First-principles data

We ran HSE06+D3 on OsCl4 in Cmmm (-1% biaxial strain in the (001) plane) and found that its lattice constant a is 7.996 Å, its lattice constant b is 8.629 Å, its lattice constant c is 3.589 Å, its density is 4.454 g/cm³, its mean distance to the nearest neighbour is 2.301 Å and its shortest distance from Cl to its first shell of neighbours is 2.251 Å. Experimentally, OsCl4 (Cmmm) has a = 7.929, b = 8.326, c = 3.56 Å (experimental cell quoted from Inorg. Chem. 16, on the paper's own axes). Experimentally, unstrained OsCl4 (cubic, P4332) has a density of 4.38 g/cm³.
When 1T-TiS2 is calculated with LDA (remark: doubtful: it includes the strain energy of another functional's geometry), the formation energy is -1.46 eV per atom. In the lab, it shows a formation enthalpy of -407.1 kJ/mol, or -1.406 eV/atom (hexagonal, 298 K).
We ran r2SCAN on Sn2In3PdAg2Cu4 in Pm (+3% uniaxial strain along [001]) (remark: doubtful) and found that its energy relative to the unstrained cell is 2.645 meV/atom.
When GaKTe2 in I-42d is calculated with MS0, the calculated smallest direct gap is 1.747 eV.
When CuBSSe in Cc is calculated with PBEsol, the mean electron effective mass is 0.43 electron masses.
We ran MVS on Cr3Fe in Cmcm (remark: doubtful) and found that its spin polarisation near the Fermi level is -1.60 % and its largest spin moment on one atom is 3.080 μB.
We ran PBEsol on Ir7Ni in I4/mmm (on the lattice of NiCu7) and found that its density of states within about 0.2 eV of the Fermi level is 0.846 states/eV per atom, its shear modulus (Hill average) is 395.8 GPa, its Young's modulus (Hill average) is 1035 GPa, its elastic constant C11 is 1256 GPa, its elastic constant C12 is 713.6 GPa and its elastic constant C13 is 718.8 GPa.
We ran r2SCAN on Al4PdNiMn2 in Pmmm (+4.5% biaxial strain in the (001) plane) and found that its net magnetic moment is 0.70 μB per atom.